Calculated properties

When MgPt(CN)2 (space group R-3m) is calculated with HSE06 hybrid DFT, the calculated bandgap energy is 0.0 eV.

We ran r2SCANh on S₃SiTl₂ (space group C2/m, #12) and found that its calculated bandgap energy is 2.8 eV. As measured, S3SiTl2 (P-1) has a band gap of 2.6 eV.

We ran r2SCAN meta-GGA on BNiO₃ (space group R3̄, #148) and found that its calculated bandgap energy is 0.6 eV.

When BaSb₂Sn₂ (space group R3̄m, #166) is calculated with r2SCAN meta-GGA, the calculated bandgap energy is 0.0 eV.

We ran HSE06 hybrid DFT on Ag2PS3 (space group C2/m) and found that its calculated bandgap energy is 2.6 eV.

When Sr3W2O8F2 (space group P-1) is calculated with HSE06 hybrid DFT, the calculated bandgap energy is 6.1 eV.

We ran HSE06 hybrid DFT on S₄SiSr₂ (space group Ama2, #40) and found that its calculated bandgap energy is 4.4 eV. Measurements on S4SiSr2 (P21/m) find an optical gap of 4.35 eV (roughly, the onset of absorption, at an unstated temperature, by diffuse reflectance, on a powder).

When BPd₈Pr (space group Cmmm, #65) is calculated with r2SCAN+rVV10 (remark: 4f levels left out), the calculated bandgap energy is 0.0 eV.